compound, space group, system, functional, remark, result, experiment
AlGa3N4, "P-6m2, hexagonal", -, PBE+D3(BJ), -, volume 15 Å^3/atom, -
HfVO4, I-4m2, -, GGA-PBEsol, -, heat of formation -2.8 eV/atom, -
L12 ScPt3, Pm-3m, -, AM05, -, mean density of states in a window of roughly ±0.2 eV centred on E_F 0.669 states/eV per atom; G_Hill 110.9 GPa; Young's modulus (Voigt–Reuss–Hill average) 286.1 GPa; elastic constant C11 335.2 GPa; elastic constant C12 173.5 GPa; elastic constant C44 137.0 GPa, -
β-quartz SiO2, -, -, MACE-MPA-0 (machine-learned potential), without LO-TO splitting, highest-frequency Γ mode without LO–TO splitting 1162 1/cm, "SiO2 (rutile (stishovite), P42/mnm): highest zone-centre phonon = 967 cm⁻¹ (Raman scattering)"
Cu2InGaTe4, "I-4, tetragonal", -, GGA-PBE, -, volume 31 Å^3/atom, -
Ga2TeSe, "P-6m2, hexagonal", -, PBEsol+D3(BJ), -, G_Hill 22.19 GPa; Young's modulus (Voigt–Reuss–Hill average) 55.53 GPa; elastic constant C11 88.67 GPa; elastic constant C12 25.19 GPa; elastic constant C13 15.97 GPa, -
KBiO2, "R-3m, rhombohedral", at 5 GPa, PET-MAD-S 1.6 (machine-learned potential), -, lowest Γ-point phonon frequency excluding acoustic modes (imaginary reported as negative) 25.20 1/cm, -
In2SbBr, Cm, -, GGA-PBEsol, doubtful: it includes the strain energy of another functional's geometry, heat of formation -0.2 eV/atom, -
HfGeO4, "P-421m, tetragonal", -, AM05, -, electron effective mass 0.41 m_e, -
ScInSiGeO7, "P1, triclinic", -, GLLB-SC, -, calculated band gap 6.2 eV, -
orthorhombic MgSiN2, -, +3% uniaxial strain parallel to [100], HSE06@PBE, -, calculated lowest direct band-gap energy E_dir 5.781 eV, "MgSiN2 (Pna21): smallest direct gap = 6.35 eV (film, optical transmittance)"
Y3Sc4AlN8, Pm, -, PET-OMat-S (machine-learned potential), -, G_Hill 114.3 GPa; Young's modulus (Voigt–Reuss–Hill average) 277.9 GPa; Poisson's ratio (Voigt–Reuss–Hill average) 0.215; longitudinal wave speed c_L in a polycrystal 8.050 km/s; shear sound speed (polycrystalline) 4.849 km/s; θ_D from elastic constants 687.9 K, -
BaPd2CSe, P4mm, -, PET-MAD-S 1.6 (machine-learned potential), without LO-TO splitting, highest-frequency Γ mode without LO–TO splitting 370 1/cm, -
TaVMo2O11, "R3m, rhombohedral", -, r2SCAN+rVV10, doubtful: it includes the strain energy of another functional's geometry, heat of formation -2.4 eV/atom, -
FePS3, "C2/m, monoclinic", -, HSEsol, not the ground state, calculated band gap 2.6 eV, -
YSc2Al2N5, "I4mm, tetragonal", -, GGA-PBEsol, -, volume 11 Å^3/atom, -
Ge3Si, "P-6m2, hexagonal", -2% uniaxial strain parallel to [0001], Tersoff (force field), -, volume 22 Å^3/atom, -
TiSSe, P-3m1, -, PBE+D3(BJ), -, DOS at the Fermi level 0.282 states/eV per atom, -
Co5Ag2Cu, "P3m1, trigonal", -, GGA-PBEsol, -, mean density of states in a window of roughly ±0.2 eV centred on E_F 0.831 states/eV per atom; spin polarization near E_F -60.28 %; maximum spin magnetic moment on a single atom 1.654 μ_B, -
Sb2MnFeO6, "R3, rhombohedral", -, GGA-PBEsol, not the ground state; doubtful, heat of formation -1.4 eV/atom, -
Si2CGe, "P-4m2, tetragonal", "under uniaxial strain of -3% in the [100] direction, other dimensions fixed", GGA-PBE, -, "mean density of states in a window of roughly ±0.2 eV centred on E_F 0.184 states/eV per atom; uniaxial stress (+ tensile, − compressive) -3.635 GPa", -
PtNiAl2, "P21, monoclinic", +0.8% equibiaxial strain in (010), GGA-PBE, -, volume 14 Å^3/atom, -
Al2Ge4O11, P-1, -1% uniaxial strain along [010], PET-OMat-S+D3(BJ) (machine-learned potential), -, volume 14 Å^3/atom, -
face-centered cubic Nb, -, -, GFN1-xTB (tight binding), -, volume 19 Å^3/atom, Nb (Im-3m): volume = 17.98 Å³/atom (diffraction)
GaAlSb2, Cm, +3% uniaxial strain along [010], r²SCAN, -, cell length a 14.40 Å; unit cell dimension b 4.491 Å; c 12.14 Å; volumetric mass density 4.761 g/cm³; mean nearest-neighbor separation 2.665 Å; shortest Ga–neighbor distance in the first coordination shell 2.660 Å, -
GeSi3C3Sn, "P3m1, trigonal", -0.8% uniaxial strain parallel to [11-20], revTPSS, -, mean density of states in a window of roughly ±0.2 eV centred on E_F 0.134 states/eV per atom, -
W2MoGe3Si3, Cm, -1.5% biaxial strain in the (001) plane, GGA-PBE, -, cell length a 12.14 Å; unit cell dimension b 4.578 Å; c 4.679 Å; volumetric mass density 9.958 g/cm³; mean nearest-neighbor separation 2.601 Å; shortest Si–neighbor distance in the first coordination shell 2.550 Å, -
CdFeO2, Pmmm, -, GGA-PBEsol, -, mean density of states in a window of roughly ±0.4 eV centred on E_F 0.715 states/eV per atom; maximum spin magnetic moment on a single atom 3.523 μ_B, -
TiGeO4, "Cmmm, orthorhombic", +1% equibiaxial strain in (010), LDA, -, calculated lowest direct band-gap energy E_dir 1.108 eV, -
Cu5NiSn2, Amm2, -, PET-OMat-S (machine-learned potential), without LO-TO splitting, highest-frequency Γ mode without LO–TO splitting 222 1/cm, -
ScInN2, P4/mmm, +3.6% uniaxial strain along [110], GW (G₀W₀@PBE), -, calculated band gap 0.6 eV, -
LiCaP, "P-62m, hexagonal", -, HSE06@PBE, -, calculated band gap 2.3 eV, -